DFT results

Calculations on KRe2O4F7 (#13) with r²SCAN+rVV10 yield a density of 5.27 g/cm³, an energy above competing phases of -27 meV/atom and a cohesive energy of 4.83 eV/atom.
Calculations on a (111) slab of Nd5Ir2 (#15) with DFT (r2SCAN) yield a surface energy of 0.92 J/m2.
With r²SCAN+U+rVV10, we obtain for MnGe2Te4 (R-3m) a density of 6.18 g/cm³, an energy above competing phases of 17 meV/atom and a states at Fermi level of 0.31 per eV per atom.
Calculations on La3PdSb2 (#62) with hybrid DFT (HSE06) yield a computed band gap of 0.00 eV.
Calculations on Cs2Sn2ICl5 (Amm2) with r²SCAN+rVV10 yield a volume of 36.4 Å³/atom.
With DFT (r2SCAN), we obtain for Hf3Ta2Ge3 (P63/mcm) an adsorption energy of F by r2SCAN of -2.612 eV.
Calculations on ZrTiC (Imma) with DFT (r2SCAN) yield a volume of 15.4 Å³/atom.
Calculations on ZrGeO3 (#148) with r²SCAN+rVV10 yield a net moment of 0.00 μB/atom.
Calculations on Lu2MgS4 thiospinel with hybrid DFT (HSE06) yield a computed least direct gap of 2.86 eV.
With r²SCAN+rVV10, we obtain for Ag24IrP7Te32 (#1) a computed band gap of 0.31 eV.
Calculations on Mg_As in Ge2As2Se5 (#164) with a hydrogen-like model (on r²SCAN+rVV10's band mass) (remark: a hydrogen-like estimate) yield a defect's acceptor level, above the valence-band top of 0.00 eV and a defect's deepest level, from the nearer band edge of 0.00 eV.
Calculations on the (001) surface of Mn3Sn2 (Pnma) with BEEF-vdW, on RPBE's structures yield an adsorption energy of O by BEEF-vdW of -1.03 eV.
With DFT (r2SCAN), we obtain for Nd2ZnPtO6 (#14) (remark: 4f moments left out) a net moment of 0.00 μB/atom.
Calculations on BaCa2I6 (#162) with DFT (r2SCAN) yield a volume of 46.3 Å³/atom.
With hybrid DFT (HSE06), we obtain for Ac2SnI2 (#166) a computed band gap of 0.78 eV.
Calculations on Co4Rh (#87) with DFT (r2SCAN) yield a shear modulus of 97 GPa and a Young's modulus of 253 GPa.
With r²SCAN+rVV10, we obtain for a (001) slab of Si2H2S3 (#114) a surface energy of 0.16 J/m2.
Calculations on Ge3Sb2O9 (#176) with r²SCAN+rVV10 yield an energy of formation of -1.69 eV/atom.
Calculations on the (012) surface of NiPt3Si4 (P21/m) (no spin) with DFT (r2SCAN) yield a work function of 4.96 eV.
Calculations on silver orthoborate (#167) with DFT (r2SCAN) yield a volume of 13.6 Å³/atom. In the lab, Ag3BO3 (R-3c) shows a volume of 13.59 Å³/atom (diffraction).
With r²SCAN+rVV10, we obtain for LiHoSe2 (#166) a volume of 22.4 Å³/atom.
With r²SCAN+rVV10, we obtain for RbBi5Nb4O18 (#8) an energy of formation of -2.25 eV/atom.
With DFT (r2SCAN), we obtain for the (11-21) surface of In2TeO6 (P321) (remark: may be polar) a surface energy of 1.30 J/m2.
With DFT (r2SCAN), we obtain for LiPd2Sb2 (C2/m) an energy of formation of -0.51 eV/atom.